Computed values

Co₂SnSeS₂ (C2/m) by PET-OMat-S (machine-learned potential) → isotropic shear modulus μ (Hill approximation) 34.23 GPa, isotropic Young's modulus in the Voigt–Reuss–Hill (VRH) scheme 88.03 GPa, Poisson's ratio (Hill) 0.286, isotropic aggregate VP 4.342 km s⁻¹, speed of sound (shear waves, polycrystal) 2.377 km s⁻¹, θD from elastic constants 304.8 K
MgSr₂Cl₆ (C2/m) by PET-MAD-S 1.6+D3(BJ) (machine-learned potential) → isotropic shear modulus μ (Hill approximation) 16.03 GPa, isotropic Young's modulus in the Voigt–Reuss–Hill (VRH) scheme 40.79 GPa, Poisson's ratio (Hill) 0.272
Co₂K₅S₄Br (I4mm) by PET-OMat-S (machine-learned potential) → isotropic shear modulus μ (Hill approximation) 12.51 GPa, isotropic Young's modulus in the Voigt–Reuss–Hill (VRH) scheme 32.37 GPa, Poisson's ratio (Hill) 0.294, isotropic aggregate VP 4.062 km s⁻¹, speed of sound (shear waves, polycrystal) 2.194 km s⁻¹, θD from elastic constants 240.7 K
GaHg₂AgS₄ (I4̄2m) by PBEsol → isotropic shear modulus μ (Hill approximation) 17.90 GPa, isotropic Young's modulus in the Voigt–Reuss–Hill (VRH) scheme 49.26 GPa, C11 81.11 GPa, C12 59.65 GPa, C13 58.89 GPa, C33 77.54 GPa
HfAg₃NaS₄ (P4̄3m) by PBEsol → isotropic shear modulus μ (Hill approximation) 14.02 GPa, isotropic Young's modulus in the Voigt–Reuss–Hill (VRH) scheme 37.60 GPa, C11 70.48 GPa, C12 23.85 GPa, C44 9.85 GPa
Sc6YInAl4N12 (Cm) by PET-OMAD-S+D3(BJ) (machine-learned potential) → isotropic shear modulus μ (Hill approximation) 46.12 GPa, isotropic Young's modulus in the Voigt–Reuss–Hill (VRH) scheme 125.9 GPa, Poisson's ratio (Hill) 0.365, isotropic aggregate VP 7.360 km s⁻¹, speed of sound (shear waves, polycrystal) 3.393 km s⁻¹, θD from elastic constants 484.7 K
ordered W₀.₂₅Mo₀.₇₅ (Fm3̄m), 5 GPa by vdW-DF2 → isotropic shear modulus μ (Hill approximation) 119.2 GPa, isotropic Young's modulus in the Voigt–Reuss–Hill (VRH) scheme 309.8 GPa, C11 445.5 GPa, C12 163.9 GPa, C44 106.6 GPa, Poisson's ratio (Hill) 0.300
Cu₂AuFrS₂ (C2/m) by r2SCAN → isotropic shear modulus μ (Hill approximation) 7.48 GPa, isotropic Young's modulus in the Voigt–Reuss–Hill (VRH) scheme 19.46 GPa, Poisson's ratio (Hill) 0.301, isotropic aggregate VP 2.128 km s⁻¹, speed of sound (shear waves, polycrystal) 1.135 km s⁻¹
Ga₃InP₂Sb₂ (Cmm2), constrained to the InAl₃P₂Sb₂ lattice by r2SCAN → isotropic shear modulus μ (Hill approximation) 37.62 GPa, isotropic Young's modulus in the Voigt–Reuss–Hill (VRH) scheme 93.53 GPa, Poisson's ratio (Hill) 0.243, isotropic aggregate VP 4.688 km s⁻¹, speed of sound (shear waves, polycrystal) 2.732 km s⁻¹
Al₇Cu₂Nb₂Ta (Cm) by SevenNet-0 (machine-learned potential) → isotropic shear modulus μ (Hill approximation) 38.43 GPa, isotropic Young's modulus in the Voigt–Reuss–Hill (VRH) scheme 105.9 GPa, Poisson's ratio (Hill) 0.378, isotropic aggregate VP 5.669 km s⁻¹, speed of sound (shear waves, polycrystal) 2.511 km s⁻¹, θD from elastic constants 338.4 K
NiPd₃Fe₄ (I4/mmm) by SevenNet-l3i5 (machine-learned potential) → isotropic shear modulus μ (Hill approximation) 38.52 GPa, isotropic Young's modulus in the Voigt–Reuss–Hill (VRH) scheme 107.4 GPa, C11 184.0 GPa, C12 163.2 GPa, C13 139.3 GPa, C33 281.4 GPa
Ga₂Ru₃Mo₃ (R3m) by PET-MAD-S 1.6 (machine-learned potential) → isotropic shear modulus μ (Hill approximation) 100.5 GPa, isotropic Young's modulus in the Voigt–Reuss–Hill (VRH) scheme 265.3 GPa, C11 383.7 GPa, C12 180.1 GPa, C13 171.8 GPa, C33 387.6 GPa
Cu₂BeSiTeSe₃ (Pm) by PET-OMat-S (machine-learned potential) → isotropic shear modulus μ (Hill approximation) 19.70 GPa, isotropic Young's modulus in the Voigt–Reuss–Hill (VRH) scheme 52.88 GPa, maximum zone-centre vibrational frequency of the computational cell 567.3 cm⁻¹, energy relative to the P1 ordering with 67% unlike pairs 101.1 meV atom⁻¹, Poisson's ratio (Hill) 0.342, isotropic aggregate VP 4.037 km s⁻¹
Co2PtFe4 (I4mm) by SevenNet-l3i5 (machine-learned potential) → isotropic shear modulus μ (Hill approximation) 47.52 GPa, isotropic Young's modulus in the Voigt–Reuss–Hill (VRH) scheme 134.6 GPa, Poisson's ratio (Hill) 0.417, isotropic aggregate VP 5.671 km s⁻¹, speed of sound (shear waves, polycrystal) 2.144 km s⁻¹, θD from elastic constants 313.7 K
AlLu₄Mg₃ (P4/mmm) by SevenNet-0 (machine-learned potential) → isotropic shear modulus μ (Hill approximation) 14.44 GPa, isotropic Young's modulus in the Voigt–Reuss–Hill (VRH) scheme 39.37 GPa, C11 60.32 GPa, C12 43.90 GPa, C13 41.95 GPa, C33 57.06 GPa
Mg8Ag6AlIn (I4/mmm) by PET-OMAD-S (machine-learned potential) → isotropic shear modulus μ (Hill approximation) 18.99 GPa, isotropic Young's modulus in the Voigt–Reuss–Hill (VRH) scheme 51.53 GPa, C11 105.2 GPa, C12 21.82 GPa, C13 57.15 GPa, C33 60.23 GPa
ordered Mo₀.₅W₂.₅Ta (Pm) by EAM (force field) → isotropic shear modulus μ (Hill approximation) 126.1 GPa, isotropic Young's modulus in the Voigt–Reuss–Hill (VRH) scheme 327.4 GPa, Poisson's ratio (Hill) 0.298, isotropic aggregate VP 4.999 km s⁻¹, speed of sound (shear waves, polycrystal) 2.682 km s⁻¹, θD from elastic constants 351.7 K
Au₃Na₂CsSb₂ (R3̄m) by PET-OMat-S (machine-learned potential) → isotropic shear modulus μ (Hill approximation) 5.95 GPa, isotropic Young's modulus in the Voigt–Reuss–Hill (VRH) scheme 15.82 GPa, C11 34.74 GPa, C12 22.04 GPa, C13 18.82 GPa, C33 13.85 GPa
CaAuCdGe2 (I-4m2) by MACE-MPA-0 (machine-learned potential) → isotropic shear modulus μ (Hill approximation) 15.32 GPa, isotropic Young's modulus in the Voigt–Reuss–Hill (VRH) scheme 42.53 GPa, C11 90.92 GPa, C12 41.18 GPa, C13 51.94 GPa, C33 99.42 GPa
Ni₇Co₅ (Cmmm) by MACE-MPA-0 (machine-learned potential) → isotropic shear modulus μ (Hill approximation) 110.1 GPa, isotropic Young's modulus in the Voigt–Reuss–Hill (VRH) scheme 282.3 GPa, Poisson's ratio (Hill) 0.282, isotropic aggregate VP 6.384 km s⁻¹, speed of sound (shear waves, polycrystal) 3.515 km s⁻¹, θD from elastic constants 525.1 K
Ga₆AsSb₅ (Pmm2) by PBEsol → isotropic shear modulus μ (Hill approximation) 30.82 GPa, isotropic Young's modulus in the Voigt–Reuss–Hill (VRH) scheme 77.46 GPa, Poisson's ratio (Hill) 0.257, estimated Vickers hardness (empirical correlation) 4.653 GPa, isotropic aggregate VP 4.125 km s⁻¹, speed of sound (shear waves, polycrystal) 2.360 km s⁻¹
CO2 (Cmce) by optB88-vdW → isotropic shear modulus μ (Hill approximation) 6.32 GPa, isotropic Young's modulus in the Voigt–Reuss–Hill (VRH) scheme 16.17 GPa, Poisson's ratio (Hill) 0.279 [experiment: CO2 (Pa-3): Poisson's ratio 0.26 (80 K); CO2 (solid, Pa-3): Young's modulus 13.12 GPa (80 K)]
Ba2CaUO6 (Fm-3m) by MACE-MPA-0 (machine-learned potential) → isotropic shear modulus μ (Hill approximation) 47.35 GPa, isotropic Young's modulus in the Voigt–Reuss–Hill (VRH) scheme 122.2 GPa, C11 171.0 GPa, C12 60.14 GPa, C44 42.62 GPa, Poisson's ratio (Hill) 0.290
NiSrSeO₆ (P312), constrained to the SrNiTeO₆ lattice by r2SCAN → isotropic shear modulus μ (Hill approximation) 53.05 GPa, isotropic Young's modulus in the Voigt–Reuss–Hill (VRH) scheme 131.4 GPa, C11 208.2 GPa, C12 57.81 GPa, C13 35.60 GPa
PdK₂S₂ (Immm) by PBEsol → isotropic shear modulus μ (Hill approximation) 19.12 GPa, isotropic Young's modulus in the Voigt–Reuss–Hill (VRH) scheme 48.99 GPa, Poisson's ratio (Hill) 0.281, isotropic aggregate VP 4.233 km s⁻¹, speed of sound (shear waves, polycrystal) 2.337 km s⁻¹
PbCa₄O₅ (I4) by SevenNet-0 (machine-learned potential) → isotropic shear modulus μ (Hill approximation) 49.12 GPa, isotropic Young's modulus in the Voigt–Reuss–Hill (VRH) scheme 124.1 GPa, C11 157.6 GPa, C12 61.75 GPa, C13 56.17 GPa, C33 128.9 GPa
Ag₇Co (I4/mmm) by EAM (force field) → isotropic shear modulus μ (Hill approximation) 38.87 GPa, isotropic Young's modulus in the Voigt–Reuss–Hill (VRH) scheme 104.8 GPa, Poisson's ratio (Hill) 0.347, isotropic aggregate VP 4.012 km s⁻¹, speed of sound (shear waves, polycrystal) 1.940 km s⁻¹, θD from elastic constants 255.7 K
Au₃Pt₅Co₂Fe₂ (Cm) by PET-OMat-S (machine-learned potential) → isotropic shear modulus μ (Hill approximation) 66.96 GPa, isotropic Young's modulus in the Voigt–Reuss–Hill (VRH) scheme 178.9 GPa, Poisson's ratio (Hill) 0.336, isotropic aggregate VP 4.042 km s⁻¹, speed of sound (shear waves, polycrystal) 2.010 km s⁻¹, θD from elastic constants 272.3 K
Sr2Se3 (P-1) by PBEsol → isotropic shear modulus μ (Hill approximation) 16.51 GPa, isotropic Young's modulus in the Voigt–Reuss–Hill (VRH) scheme 43.75 GPa, Poisson's ratio (Hill) 0.325, isotropic aggregate VP 3.683 km s⁻¹, speed of sound (shear waves, polycrystal) 1.874 km s⁻¹
SnCuLu₃Se₇ (P6₃) by MACE-MPA-0 (machine-learned potential) (remark: doubtful) → isotropic shear modulus μ (Hill approximation) 15.42 GPa, isotropic Young's modulus in the Voigt–Reuss–Hill (VRH) scheme 42.13 GPa, C11 75.13 GPa, C12 48.74 GPa, C13 40.28 GPa, C33 65.71 GPa
AuCoCaSi₂ (I4̄m2) by SevenNet-0 (machine-learned potential) → isotropic shear modulus μ (Hill approximation) 23.99 GPa, isotropic Young's modulus in the Voigt–Reuss–Hill (VRH) scheme 66.48 GPa, C11 121.2 GPa, C12 68.89 GPa, C13 88.55 GPa, C33 158.5 GPa
HfRhGa (P-62m) by MACE-MPA-0 (machine-learned potential) → isotropic shear modulus μ (Hill approximation) 57.49 GPa, isotropic Young's modulus in the Voigt–Reuss–Hill (VRH) scheme 153.6 GPa, C11 260.7 GPa, C12 142.8 GPa, C13 130.1 GPa, C33 152.9 GPa